DFT results

At the HSE06@PBE level, the (11-20) surface of CsBiF6 (R-3) (8.2 Å film) shows a computed band gap of 5.2 eV.
According to PBEsol+D3(BJ), a (110)-oriented 3C-GaP surface (11.7 Å slab) (remark: doubtful: it includes the strain energy of another functional's geometry) has a surface energy per unit area of 1.2 J/m². When it is measured, the surface energy is 1.9 J/m² (zinc-blende, (110) face).
At the GGA-PBEsol level, Cu substituting for Ca (site 1 of 3) in CaZnO2 (P3m1) (1 in 12) shows a lattice parameter along the a axis of 3.461 Å, a cell length c of 16.35 Å, an average distance from the dopant site to its 4 nearest neighbors of 2.033 Å and a per-atom volume change ΔV/V0 of -1.718 %.
At the HSE level, NaBiZrTiO6 (Cm) shows a computed band gap of 4.4 eV.
At the MEAM (force field) level, the (0001) surface of hcp Rh (P63/mmc) (4.4 Å film) shows a surface energy per unit area of 2.5 J/m².
According to PET-OMAD-S (machine-learned potential), CNb2Si (P4/mmm, No. 123) has a mean atomic volume of 14 Å3/atom.
According to r²SCAN, a (11-20) slab of cadmium tin arsenide (CdSnAs2) (R-3m, No. 166) (4.0 Å slab) has a VBM depth below vacuum of 5.4 eV.
At the GGA-PBE level, indium gallium telluride (In2GaTe3) (Immm, No. 71) shows a lattice parameter along the a axis of 4.358 Å, a unit cell dimension b of 6.232 Å, a cell length c of 13.03 Å, a mass density of 6.401 g/cc, an avg. NN distance rNN of 3.067 Å and a shortest interatomic contact of 3.041 Å.
According to DFT-LDA, a (10-10) slab of yttrium scandium nitride (YSc2N3) (P-3m1, No. 164) (11.2 Å slab) has an E_vac − EF of 3.9 eV.
At the HSE06@PBE level, a neutral O vacancy (site 3 of 4) in CdZn3O4 (P3m1) (32-atom cell) shows a computed maximum bandgap in the neighbourhood of the Fermi energy of 1.985 eV and a computed ε(lowest unoccupied) − ε(highest occupied) of 1.985 eV. Experiment gives CdZn3O4 (alloy, P63mc) a band gap of 2.46 eV (film, near-band-edge luminescence).
At the GGA-PBEsol level, Ba2MoWO8 (I-4) (remark: doubtful: it includes the strain energy of another functional's geometry) shows a ΔE_mix vs. I41/a BaWO4 and I41/a BaMoO4 of 0.735 meV per atom.
At the GGA-PBEsol level, the (010) surface of MnWSi2 (Amm2) (9.0 Å film) (remark: doubtful) shows an E_vac − EF of 4.7 eV.